First-principles data

r²SCAN+U run on F5NNa3V [P1] finished: maximum local moment m_max = 1.69 μ_B, saturation magnetisation μ_0M_s = 0.00 T
r2SCAN run on CsIn2O6Sb [C2/m] finished: bulk elastic modulus = 53 GPa
r2SCAN run on Fe3Mn8Ni5 [Pm-3m] finished: ρ = 7.75 g/cm³, cohesion energy = 4.04 eV atom⁻¹, D(EF) = 0.505 per eV per atom
r2SCAN run on BaLi [Pm-3m] finished: ΔHf = 0.0 eV atom⁻¹
r2SCAN run on caesium hexafluorozirconate [P-3m1] finished: net magnetization = 0.0 μB per atom
r²SCAN+rVV10 run on phenakite-type dilithium tetrafluoroberyllate finished: mean atomic volume = 11 Å3/atom; vs measured: volume 10.82 Å³/atom (diffraction)
r2SCAN run on Au2CuH3Ho3Mg3 [P-62m] finished: ρ = 8.64 g/cm³, D(EF) = 0.485 per eV per atom
r2SCAN run on U2Co5B4 [Fmmm] finished: mean atomic volume = 11 Å3/atom